Crystal; Symmetry; Case; Method; Remark; Result; measured
SnGe2SiO8; C2/m, No. 12; -; rigid-ion Morse (force field); -; "VRH shear modulus G 143.3 GPa; isotropic Young's modulus in the Voigt–Reuss–Hill (VRH) scheme 364.7 GPa"; -
HfZrS4; I-4m2, No. 119; -; r²SCAN; -; "VRH shear modulus G 34.34 GPa; isotropic Young's modulus in the Voigt–Reuss–Hill (VRH) scheme 86.25 GPa; elastic stiffness constant C11 202.6 GPa; elastic stiffness constant C12 43.41 GPa; elastic stiffness constant C13 29.66 GPa"; -
TaNb3Sb4; Pmm2; -; PET-OMAD-S (machine-learned potential); without LO-TO splitting; highest optical phonon frequency at Γ 246 cm^-1; -
Cd3SSeTe; P3m1, No. 156; -; MACE-MPA-0 (machine-learned potential); -; ΔEf -0.6 eV per atom; -
NiHfO3; R-3; -; SevenNet-l3i5 (machine-learned potential); -; average volume per atom 11 Å³/atom; -
LaLuAl2O6; I-42m; -; GGA-PBE; -; hole conductivity effective mass (directional harmonic mean) 1.039 m₀; -
Zn3S2Se; Cm; -2.4% uniaxial strain along [100], other dimensions held; r²SCAN; -; "mean NN distance 2.329 Å; shortest Se–X distance (X in the first shell) 2.398 Å; first-shell Se bond distance (max.) 2.423 Å"; -
beta-Si3N4; -; P63/m symmetry prior to optimization; vdW-DF2; -; average volume per atom 11 Å³/atom; volume 10.42 Å³/atom (diffraction)
Cd5S3SeTe; Imm2, No. 44; pressure: 2 GPa; GGA-PBE; -; average volume per atom 28 Å³/atom; -
ScYN2; P4/mmm; -; LAK; -; hole conductivity effective mass (directional harmonic mean) 0.379 m₀; -
rutile-type ZrO2; -; (100) in-plane biaxial strain of +2.4%; GGA-PBE; -; static dielectric constant 53; unstrained ZrO2 (phase not stated): static permittivity 25 (approximate value)
TiSnS3Se; -; freestanding sheet, both in-plane lattice constants changed by +1%; PET-OMat-S (machine-learned potential); -; "strain energy 1.705 meV per atom; mean normal membrane stress (tension positive) 0.700 N/m"; -
Pd2GeSi; Pmn21; -0.75% biaxial strain in the (001) plane; LDA; -; "D(E) averaged from about 0.2 eV below to about 0.2 eV above EF 0.240 states/eV per atom; strain energy 1.208 meV per atom; mean in-plane stress (negative in compression) -1.671 GPa"; -
Ta2WMoP4; P3m1, No. 156; -; r²SCAN; -; "unit cell dimension a 3.276 Å; c 13.00 Å; density 10.52 g/cm³; mean NN distance 2.486 Å"; -
InGa7P8; P3m1, No. 156; (0001) biaxial strain, ε∥ = +3%, ε⊥ = 0; GFN1-xTB (tight binding); -; "strain energy 20.21 meV per atom; mean in-plane stress (negative in compression) 4.396 GPa"; -
TiNbO4; Pmma, No. 51; -; GGA-PBEsol; -; ΔEf -2.8 eV per atom; -
Ti2CN; Pmmn; +1.6% uniaxial strain along [100]; GGA-PBEsol; -; "unit cell dimension a 3.052 Å; b-axis lattice constant 4.234 Å; c 5.999 Å; density 5.217 g/cm³; mean NN distance 2.117 Å; shortest N–X distance (X in the first shell) 2.117 Å"; -
NaZn2; P6/mmm, No. 191; pressure: 8 GPa; GGA-PBEsol; -; average volume per atom 15 Å³/atom; -
Pb2WO5; C2/m, No. 12; -; r²SCAN; -; mean bond length between the W site and its 4 nearest neighbours 1.792 Å; -
LiCu5; P6/mmm, No. 191; -; GGA-PBE; -; average volume per atom 14 Å³/atom; -
CdMnTe2; R3m, No. 160; -; r²SCAN; not the ground state; magnetization M 1.2 Bohr magnetons per atom; -
Mn2Cd2N; Cmmm, No. 65; -; SCAN; -; "D(E) averaged from about 0.4 eV below to about 0.4 eV above EF 0.506 states/eV per atom; maximum local spin moment 3.693 Bohr magnetons"; -
2H-GaAs; -; in the unit cell of AlAs; GGA-PBEsol; without LO-TO splitting; highest optical phonon frequency at Γ 261 cm^-1; GaAs (P63mc): highest zone-centre phonon 267 cm⁻¹ (nanostructure, Raman scattering at room temperature)
Ba2LaNbO6; Fm-3m; -; LDA; -; ΔEf -3.4 eV per atom; -